ordered Ga₀.₇₅Sc₀.₁₂₅In₀.₁₂₅N [#166] by SevenNet-0+D3(BJ) (machine-learned potential) => shear modulus (VRH average) 84.42 GPa, E_Hill 222.7 GPa, C11 341.2 GPa, C12 145.9 GPa, C13 113.7 GPa, C33 419.5 GPa
low quartz (SiO₂) by non-SCC DFTB (tight binding) => shear modulus (VRH average) 35.06 GPa, E_Hill 71.43 GPa, energy relative to the P3121 phase 0.00 meV per atom, VRH Poisson's ratio 0.019, speed of sound (longitudinal, polycrystalline) 5.140 km s⁻¹, aggregate shear-wave velocity VS 3.600 km s⁻¹ [experiment: shear modulus 45 GPa (quartz, isotropic polycrystalline average), Young's modulus 76 GPa (quartz, single crystal, whisker, tensile along whisker axis), Poisson's ratio 0.077 (quartz, single crystal, isotropic average), longitudinal speed of sound 5.73 km/s (quartz, natural), transverse speed of sound 4.09 km/s (295 K, Voigt-Reuss-Hill average of measured elastic constants)]
Al₃PN₂ [#36] by PBEsol => shear modulus (VRH average) 79.11 GPa, E_Hill 202.2 GPa, VRH Poisson's ratio 0.278, empirically estimated Vickers hardness 11.95 GPa, speed of sound (longitudinal, polycrystalline) 9.287 km s⁻¹
Co₂P [#225] by MACE-MPA-0 (machine-learned potential) => shear modulus (VRH average) 100.6 GPa, E_Hill 259.8 GPa, C11 382.7 GPa, C12 120.1 GPa, C44 84.08 GPa, VRH Poisson's ratio 0.291
ordered Si₀.₅Ge₀.₅ [#194] by GFN1-xTB (tight binding) => shear modulus (VRH average) 42.37 GPa, E_Hill 111.8 GPa, C11 155.6 GPa, C12 57.27 GPa, C13 77.89 GPa, C33 206.6 GPa
CoAg₂Cu [#10] by EAM (force field) => shear modulus (VRH average) 42.83 GPa, E_Hill 116.2 GPa, VRH Poisson's ratio 0.357, speed of sound (longitudinal, polycrystalline) 4.473 km s⁻¹, aggregate shear-wave velocity VS 2.110 km s⁻¹, Debye temperature (elastic) 289.3 K
HfFe5Sn2Ge2 [Cm] by MACE-MPA-0 (machine-learned potential) => shear modulus (VRH average) 38.64 GPa, E_Hill 100.3 GPa
Al5N2Sb2As [C2] by PET-MAD-S 1.6 (machine-learned potential) => shear modulus (VRH average) 46.19 GPa, E_Hill 118.1 GPa, VRH Poisson's ratio 0.279, speed of sound (longitudinal, polycrystalline) 5.897 km s⁻¹, aggregate shear-wave velocity VS 3.265 km s⁻¹, Debye temperature (elastic) 409.9 K
PdCd₂ [#140] by SevenNet-0 (machine-learned potential) => shear modulus (VRH average) 10.05 GPa, E_Hill 28.62 GPa, C11 69.48 GPa, C12 66.98 GPa, C13 48.85 GPa, C33 95.44 GPa
Cu₂ScGaO₄ [#164] by PBE => shear modulus (VRH average) 49.83 GPa, E_Hill 133.6 GPa, C11 200.4 GPa, C12 74.16 GPa, C13 94.55 GPa
wurtzite InAs [P63mc] by PBE+D3 (remark: doubtful) => shear modulus (VRH average) 23.41 GPa, E_Hill 61.22 GPa, C11 85.80 GPa, C12 43.20 GPa, C13 28.12 GPa, C33 107.0 GPa [experiment: InAs (F-43m): shear modulus 30.5 GPa (isotropic average), Young's modulus 74 GPa]
L12 LaSn₃ by PBEsol => shear modulus (VRH average) 33.16 GPa, E_Hill 84.88 GPa, C11 94.85 GPa, C12 48.97 GPa, C44 42.44 GPa, VRH Poisson's ratio 0.280 [experiment: Young's modulus 64 GPa (nanoindentation), C11 70.5 GPa (295 K, inelastic neutron scattering), C12 42 GPa (295 K, inelastic neutron scattering), C44 33.5 GPa (295 K, inelastic neutron scattering)]
KSnPBr₂ [#187] by r2SCAN => shear modulus (VRH average) 12.51 GPa, E_Hill 33.09 GPa, C11 46.42 GPa, C12 30.03 GPa, C13 15.70 GPa, C33 64.00 GPa
LiYHf₂O₆ [#123] by MACE-MPA-0 (machine-learned potential) => shear modulus (VRH average) 67.10 GPa, E_Hill 177.6 GPa, C11 313.7 GPa, C12 70.35 GPa, C13 99.97 GPa, C33 344.6 GPa
Sc2YN3 [P-3m1] by MACE-MPA-0 (machine-learned potential) => shear modulus (VRH average) 145.8 GPa, E_Hill 347.2 GPa, C11 381.0 GPa, C12 91.44 GPa, C13 87.29 GPa, C33 390.9 GPa
MnVBi₂ [#164] by SevenNet-0 (machine-learned potential) => shear modulus (VRH average) 20.33 GPa, E_Hill 54.38 GPa, C11 73.62 GPa, C12 46.37 GPa, C13 44.85 GPa, C33 82.52 GPa
TiMo₃ [#166] by MACE-MPA-0 (machine-learned potential) => shear modulus (VRH average) 85.04 GPa, E_Hill 229.0 GPa, C11 362.6 GPa, C12 192.4 GPa, C13 199.5 GPa, C33 332.0 GPa
TaRuC₂ [#123] by PET-OMat-S (machine-learned potential) => shear modulus (VRH average) 99.82 GPa, E_Hill 269.6 GPa, C11 438.2 GPa, C12 330.9 GPa, C13 154.7 GPa, C33 553.5 GPa
ordered Cd₀.₈Hg₀.₂Te [#160] by PET-OMat-S (machine-learned potential) => shear modulus (VRH average) 12.92 GPa, E_Hill 34.37 GPa, C11 54.89 GPa, C12 25.01 GPa, C13 21.36 GPa, C33 58.54 GPa
α-Sn [#227] by PET-OMat-S (machine-learned potential) => shear modulus (VRH average) 17.57 GPa, E_Hill 44.94 GPa, C11 48.70 GPa, C12 26.46 GPa, C44 23.88 GPa, VRH Poisson's ratio 0.279 [experiment: C11 69 GPa (cubic, single crystal), C12 29.3 GPa (inelastic neutron scattering), C44 36.2 GPa (gray tin, 300 K); Sn (I41/amd): shear modulus 17.2 GPa; Sn (beta (white tin), I41/amd): Poisson's ratio 0.33; Sn (β, I41/amd): Young's modulus 54 GPa]
Ga3Al3AsP5 [P1] by GFN1-xTB (tight binding) => shear modulus (VRH average) 35.77 GPa, E_Hill 90.34 GPa, VRH Poisson's ratio 0.263, empirically estimated Vickers hardness 5.402 GPa, speed of sound (longitudinal, polycrystalline) 5.829 km s⁻¹, aggregate shear-wave velocity VS 3.307 km s⁻¹
pyrite-type TiO2 [Pa-3] by PET-MAD-S 1.6+D3(BJ) (machine-learned potential) => shear modulus (VRH average) 117.3 GPa, E_Hill 307.2 GPa, C11 463.1 GPa, C12 170.6 GPa, C44 101.2 GPa, VRH Poisson's ratio 0.309 [experiment: TiO2 (rutile, P42/mnm): shear modulus 109.48 GPa (single crystal, 298 K, Hill average from single-crystal constants, Brillouin scattering), Young's modulus 284.2 GPa (polycrystal, 298 K), Poisson's ratio 0.28]
GeZrO₄ [#65] by MACE-MPA-0 (machine-learned potential) => shear modulus (VRH average) 96.34 GPa, E_Hill 248.4 GPa, energy relative to the P4̄m2 phase -138.5 meV per atom
LaGaSc₂O₆ [#146] by PBE => shear modulus (VRH average) 63.80 GPa, E_Hill 167.3 GPa, C11 270.8 GPa, C12 133.7 GPa, C13 85.90 GPa